DFT results

Calculations on ZrSiO4 (P21/c) with rigid-ion Morse (force field) yield an atomic volume of 10 Å^3/atom. When ZrSiO4 (I41/amd) is measured, the volume is 10.86 Å³/atom (diffraction).

With r2SCAN+D4, we obtain for α-quartz SiO₂ (P3₂21) (biaxial ε_∥ = +2.4%, (0001) plane) an atomic volume of 13 Å^3/atom. Experimentally, unstrained SiO2 (P3121) has a volume of 12.58 Å³/atom (diffraction).

Calculations on AgAlMo2O8 (P2/c) with PET-MAD-S 1.6 (machine-learned potential) yield an atomic volume of 11 Å^3/atom.

Calculations on HfTiV₂S₈ (Cmm2) with DFT (PBE) yield an atomic volume of 20 Å^3/atom.

With DFT (PBE), we obtain for Pb2HfTiO6 (P4/mmm) an atomic volume of 14 Å^3/atom.

Calculations on wurtzite AlSb with rev-vdW-DF2 yield an atomic volume of 30 Å^3/atom. Experiment gives AlSb (F-43m) a volume of 28.86 Å³/atom (diffraction).

Calculations on NaAgCl2 (P4/mmm) with DFT (PBEsol) yield an atomic volume of 21 Å^3/atom.

Calculations on SnTiC₂ (R3̄m) with DFT (PBEsol) yield an atomic volume of 12 Å^3/atom.

With DFT (PBEsol), we obtain for rock-salt ScP (Fm-3m) an atomic volume of 18 Å^3/atom. Measurements on it find a volume of 18.74 Å³/atom (diffraction).

With rev-vdW-DF2, we obtain for ScGe₂SbS₅ (P3m1) (biaxial ε_∥ = +2%, (0001) plane) an atomic volume of 22 Å^3/atom.

With r2SCAN meta-GGA, we obtain for rock salt BiSe an atomic volume of 29 Å^3/atom. Measurements on it find a volume of 26.87 Å³/atom (diffraction).

Calculations on GeSi₂ (I4/mmm) with PET-OMat-S (machine-learned potential) yield an atomic volume of 17 Å^3/atom.

With rev-vdW-DF2, we obtain for AgAu₃S₈ (Amm2) an atomic volume of 20 Å^3/atom.

Calculations on TaNb2N3 (Amm2) (+1.5% uniaxial strain along [010]) with DFT (PBEsol) yield an atomic volume of 11 Å^3/atom.

Calculations on NaLiNi2O4 (C2/m) with PET-OMat-S (machine-learned potential) yield an atomic volume of 9 Å^3/atom.

With PET-OMat-S (machine-learned potential), we obtain for Ti₃P₂S₃ (P6̄2m) an atomic volume of 17 Å^3/atom.

With r2SCAN meta-GGA, we obtain for Ge2Sb2S2Te3 (Cm) (at 4 GPa) an atomic volume of 26 Å^3/atom.

Calculations on Ba₃WS₆ (Fm3̄m) with vdW-DF yield an atomic volume of 31 Å^3/atom.

With PBEsol+D3(BJ), we obtain for ordered Na₀.₇₅Li₀.₂₅S (P3m1) (biaxial ε_∥ = +1%, (0001) plane) an atomic volume of 20 Å^3/atom.

With PET-OMat-S (machine-learned potential), we obtain for HfWO₅ (Pm) an atomic volume of 14 Å^3/atom.

With PET-OMat-S (machine-learned potential), we obtain for NbRu (P4/mmm) (20 GPa) an atomic volume of 15 Å^3/atom. In the lab, NbRu (P4/mmm) at ambient pressure shows a volume of 15.88 Å³/atom (diffraction).

Calculations on Ba₂ZrTiO₆ (P4/mmm) (-1% axial strain in the [110] direction) with DFT (PBE) yield an atomic volume of 14 Å^3/atom.

With PBE+D3, we obtain for zinc-blende GaP (F-43m) an atomic volume of 21 Å^3/atom. Experiment gives it a volume of 20.24 Å³/atom (diffraction).

Calculations on YInGa₄N₆ (Cm) (biaxial ε_∥ = +2.4%, (010) plane) with GFN1-xTB (tight binding) yield an atomic volume of 13 Å^3/atom.